First-principles data

Task: estimate the r²SCAN result for LaZn2Si2 (lanthanum zinc silicide) in I4/mmm.
Answer: unscreened Drude plasma frequency ħω_p 5.29 eV, minimum Drude plasma frequency over polarization directions 4.13 eV, lowest plasmon frequency 14.37 eV, plasmonic quality factor −ε_1/ε_2 at 633 nm 0.13, solar absorptance of an opaque sample 41 % and luminous transmittance of a 10 nm thick film 25 %

Q: What does r²SCAN give for the Ni-Cu-Au compound NiCuAu6 in I4/mmm?
A: The bulk modulus B_0 is 158 GPa.

Q: What does r²SCAN+U give for RuNiLaSrO6 in Pc?
A: The dE_g/dP is -5.2 meV/GPa, the theoretical band gap volume deformation potential is 0.83 eV, the theoretical a_V (lowest direct gap) is 0.43 eV, the volume dependence of the magnetic moment, ∂ln m/∂ln V is 0.13 and the modulus of hydrostatic compression is 160 GPa.

Task: estimate the r²SCAN result for CeCoGe in P4/nmm.
Answer: average net Bader charge per Ce atom 1.26 e, average net Bader charge per Co atom -0.32 e and average net Bader charge per Ge atom -0.95 e

Q: What does r²SCAN+rVV10 give for C3H7ClOSn in P21/c?
A: The closest H–C contact distance is 1.09 angstrom, the closest C–O contact distance is 1.44 angstrom, the closest Sn–O contact distance is 2.13 angstrom and the closest Sn–Cl contact distance is 2.56 angstrom.

Q: What does r²SCAN give for Y2Ni4InGe3 (yttrium nickel indium germanide) in P-4m2?
A: The width of the hyperbolic frequency range is 0.00 eV and the average interband ε₂ between 800 and 2500 nm is 25.

Q: What does r²SCAN+U+rVV10 give for Fr2MnI6 in Fm-3m?
A: The net magnetization is 0.095 T and the spin polarization at E_F is 65 %.

Task: estimate the HSE result for RbCr2Se4 (rubidium chromium selenide) in C2/m.
Answer: theoretical band gap 0.00 eV

Task: estimate the r²SCAN + spin-orbit coupling result for Na3PS3 in P213.
Answer: E_g (r2SCAN+SOC) 2.84 eV

Task: estimate the r²SCAN result for gadolinium monosilicide in Pnma (remark: metallic, and in good metals electrons carry most of the heat).
Answer: Pugh's ratio B/G 1.37, speed of longitudinal sound waves 5.04 km/s, S-wave velocity V_S 3.07 km/s, mean sound velocity v_m 3.39 km/s, Debye characteristic temperature 359 K and κ_min 0.78 W/mK

Q: What does r²SCAN+rVV10 give for RbTlCdBr6 (rubidium thallium cadmium bromide) in P312?
A: The average net Bader charge per Rb atom is 0.86 e, the average net Bader charge per Tl atom is 1.18 e, the average net Bader charge per Cd atom is 1.10 e and the average net Bader charge per Br atom is -0.52 e.

Task: estimate the r²SCAN result for Ca2Ni12As7 (calcium nickel arsenide) in P-6.
Answer: closest Ni–As contact distance 2.25 angstrom and closest Ca–As contact distance 2.95 angstrom

Q: What does r²SCAN+rVV10 give for SnSHI in C2/m?
A: The mean Bader basin volume V_Bader of Sn is 25.1 Å³, the mean Bader basin volume V_Bader of H is 5.5 Å³, the mean Bader basin volume V_Bader of S is 28.1 Å³ and the mean Bader basin volume V_Bader of I is 42.9 Å³.

Task: estimate the r²SCAN+U result for rhombohedral perovskite lanthanum chromite.
Answer: dE_g/dP 5.4 meV/GPa, theoretical band gap volume deformation potential -1.04 eV, theoretical a_V (lowest direct gap) -1.08 eV, volume dependence of the magnetic moment, ∂ln m/∂ln V 0.24 and modulus of hydrostatic compression 191 GPa
In experiments on LaCrO3 (Pnma), the bulk modulus is 188 GPa (high-pressure neutron powder diffraction at room temperature).

Q: What does r²SCAN+rVV10 give for La6Ge2BiSe3 in C2/m?
A: The ratio of absorption cross-section to particle volume for a small sphere suspended in water at wavelengths of 400 to 700 nm is 13 μm²/μm³ and the ratio of absorption cross-section to particle volume for a small sphere suspended in water at wavelengths of 700 to 1350 nm is 6.2 μm²/μm³.

Task: estimate the r²SCAN result for BeThN2 (beryllium thorium nitride) in Cmcm.
Answer: density-of-states mass of conduction electrons 0.48 mₑ, effective density of states at the conduction band edge at 300 K 8.3e+18 cm^-3, energy separation between the two lowest conduction bands 2.06 eV, hole eff. mass 0.52 mₑ, effective hole mass for density of states calculations 1.2 mₑ and N_v at 300 K 3.4e+19 cm^-3

Task: estimate the r²SCAN result for La3Ni2Pt13 in P6/mmm.
Answer: electronic DOS at the Fermi energy 0.68 per eV per atom

Q: What does r²SCAN give for Han purple (BaCuSi2O6) in I4/mmm?
A: The dE_g/dP is 6.4 meV/GPa, the theoretical band gap volume deformation potential is -0.48 eV, the theoretical a_V (lowest direct gap) is -0.56 eV, the volume dependence of the magnetic moment, ∂ln m/∂ln V is 0.03 and the modulus of hydrostatic compression is 74.4 GPa.

Q: What does r²SCAN+rVV10 give for C15H10Cl3HgN3O in P-1?
A: The closest Hg–Cl contact distance is 2.33 angstrom.

Q: What does r²SCAN give for the Zn-In compound Zn17In2 in R-3m?
A: The (ρλ)_max (worst transport axis) is 12.4 ×10⁻¹⁶ Ω m².

Task: estimate the r²SCAN result for Ba2Zn4InSi3 (barium zinc indium silicide) in P-4m2.
Answer: unscreened Drude plasma frequency ħω_p 3.98 eV, minimum Drude plasma frequency over polarization directions 1.24 eV, lowest plasmon frequency 12.09 eV, solar absorptance of an opaque sample 45 %, luminous transmittance of a 10 nm thick film 22 % and width of the hyperbolic frequency range 0.11 eV

Task: estimate the r²SCAN result for Na6PtGe2 (sodium platinum germanide) in R-3m.
Answer: Drude plasma energy ħΩ_p 2.29 eV, root mean square (RMS) electron velocity on the Fermi surface 5.00 ×10⁵ m/s, product of electrical resistivity ρ and carrier mean free path λ 47.4 ×10⁻¹⁶ Ω m², minimum plasma frequency 1.36 eV, largest principal value of ω_p 2.63 eV and resistivity scaling figure of merit ρλ for the best axis 35.8 ×10⁻¹⁶ Ω m²

Q: What does r²SCAN give for SrAsO3 in P1?
A: The effective mass of electrons at an angle of 9° to [10−1] is 0.70 mₑ, the effective mass of electrons at an angle of 18° to [101] is 1.3 mₑ and the conduction-band effective mass 14° off the ac-plane normal is 1.7 mₑ.

Q: What does r²SCAN give for niobium gallium carbide in R-3m (remark: metallic, and in good metals electrons carry most of the heat)?
A: The electronic thermal conductivity from the Wiedemann–Franz law at 300 K is 22 W/mK, the Pugh's ratio B/G is 2.28, the speed of longitudinal sound waves is 6.06 km/s, the S-wave velocity V_S is 3.19 km/s, the mean sound velocity v_m is 3.56 km/s, the Debye characteristic temperature is 434 K and the κ_min is 1.2 W/mK.

Q: What does HSE give for CaTiN2 in Pna21?
A: The theoretical minimum direct energy gap is 3.16 eV and the theoretical E_gap with SO coupling is 3.10 eV.

Q: What does HSE give for CdZn2S3 in Cc?
A: The theoretical minimum direct energy gap is 2.82 eV and the theoretical E_gap with SO coupling is 2.81 eV.

Task: estimate the r²SCAN result for the Gd-Cu compound GdCu5 in F-43m.
Answer: average interband ε₂ between 800 and 2500 nm 39

Task: estimate the r²SCAN result for Ti5NiSb3 in P63/mcm.
Answer: largest sphere-integrated spin magnetic moment 0.19 Bohr magnetons

Q: What does r²SCAN+rVV10 give for C12H8Br2N4Ni in Pnnm?
A: The density ρ is 2.03 g/cm³.

Q: What does r²SCAN give for Ta2Ni9Ge in P4/mmm?
A: The average net Bader charge per Ta atom is 1.35 e, the average net Bader charge per Ni atom is -0.31 e and the average net Bader charge per Ge atom is 0.05 e.

Q: What does r²SCAN give for the Y-Pd-Sn compound YPd3Sn2 in P63/mmc?
A: The width of the hyperbolic frequency range is 0.00 eV and the average interband ε₂ between 800 and 2500 nm is 30.

Task: estimate the r²SCAN result for titanium aluminum carbide 312 MAX phase.
Answer: average net Bader charge per Ti atom 1.57 e, average net Bader charge per Al atom -0.80 e and average net Bader charge per C atom -1.95 e